Calculated properties

compound	symmetry	case	method	remark	result	lab value
CaO3Zr	R-3	-	DFT (PBEsol)	-	calculated largest gap near EF 4.805 eV; calculated electronic gap between occupied and empty levels 4.805 eV	-
MoNi3Pt3	P6_3/m	neutral missing molybdenum atom (V_Mo), cell size N_atoms = 28	DFT (r2SCAN)	-	average displacement of first-nearest-neighbor atoms away from the defect site 0.004 Å; largest host-atom relaxation distance 0.042 Å	-
Ca2N2Rh	I4/mmm	-	DFT (r2SCAN)	-	lattice parameter a 3.582 Å; lattice parameter c 12.31 Å	-
RbLiSnF6	P312	-	DFT (PBEsol)	-	electron band mass 0.78 m_0	-
CdMgO3Zn	C2/m	yttrium atom occupying a magnesium lattice site (Y_Mg), on 1 of 6 sublattice sites	DFT (r2SCAN)	-	lattice parameter a 14.03 Å; lattice parameter b 3.114 Å; lattice parameter c 6.310 Å; mean dopant-site bond length (CN = 6) 2.277 Å; volumetric strain based on volume per atom 3.697 %	-
AuInLa3Mg2Pt2	Amm2	neutral lanthanum self-interstitial (La_i), supercell size: 36 atoms, reference: pure elements	MS-PBEl	doubtful: it includes the strain energy of another functional's geometry	energy of formation 2.94 eV	-
1T-CoSe2	-	-	rVV10	-	average volume per atom 18.8 Å³ per atom	CoSe2 (Pa-3): volume 16.76 Å³/atom (diffraction)
Mg3ZnSe4	P-43m	Te substituting for Se, 1 in 16	DFT (PBEsol)	-	ΔE_sub 0.83 eV	-
Bi3O2SbSr8	Amm2	-	PBEsol+D3(BJ)	doubtful: it includes the strain energy of another functional's geometry	ΔH_mix relative to Sr4Bi2O (I4/mmm) and Sr4Sb2O (I4/mmm) 1.366 meV per atom	-
Se2Te2TiZr	P3m1	neutral missing tellurium atom (V_Te) (next to 3 Zr), supercell size: 24 atoms, reference: pure elements	DFT (LDA)	doubtful: it includes the strain energy of another functional's geometry	energy of formation 3.00 eV	-
SnGe8Si3	P3m1	As substituting for Ge (site 1 of 8), 1 in 32	DFT (r2SCAN)	-	ΔE_sub 0.44 eV	-
Ag5Au6Sn	C2/m	(010) facet, d_slab = 4.4 Å	DFT (PBEsol)	-	specific surface energy 1.17 J m⁻²	-
Co2In4La3	P3	neutral missing lanthanum atom (V_La), cell size N_atoms = 27	DFT (PBEsol)	-	largest host-atom relaxation distance 0.457 Å	-
CrRuTa6	I4/mmm	iron atom occupying a ruthenium lattice site (Fe_Ru), on 1 of 4 sublattice sites	SevenNet-0 (machine-learned potential)	-	ΔE_sub 0.70 eV	-
PPdRu	F-43m	platinum atom occupying a palladium lattice site (Pt_Pd), on 1 of 8 sublattice sites	MS0	-	density of electronic states g(E) within roughly 0.4 eV on either side of the Fermi level 0.408 states/eV per atom	-
HgTe3Zn2	Cc	-	hybrid DFT (HSE06)	-	calculated smallest direct gap 1.320 eV	-
Ag12BiSbSn2	I4/mmm	-	mBEEF	-	formation energy 0.00 eV per atom	-
BaCu2InS4	I-42m	-	DFT (LDA)	doubtful: the average over energy may be far from the value at the Fermi level itself, and can even change the other way	density of electronic states g(E) within roughly 0.4 eV on either side of the Fermi level 0.353 states/eV per atom	-
CrPd8	I4/mmm	(110) facet, d_slab = 11.6 Å	r²SCAN+rVV10	not the ground state	electron work function 5.02 eV	-
KNaC2	Pnma	(010) surface, 13.6 Å film	DFT (PBEsol)	-	calculated E_gap 3.63 eV	-
BaIrO6Pd	P312	(11-20) facet, d_slab = 7.8 Å	DFT (PBEsol)	doubtful	electron work function 5.83 eV	-
AgGePS	R3m	-	DFT (r2SCAN)	-	average volume per atom 21.4 Å³ per atom	-
AuGaPt6	P4/mmm	silver atom occupying a gold lattice site (Ag_Au), on 1 of 4 sublattice sites	PET-OMAD-S (machine-learned potential)	-	ΔE_sub -0.04 eV	-
In2LaMgPd4	R-3m	(11-20) facet, d_slab = 4.5 Å	DFT (r2SCAN)	-	density of electronic states g(E) within roughly 0.2 eV on either side of the Fermi level 0.450 states/eV per atom	-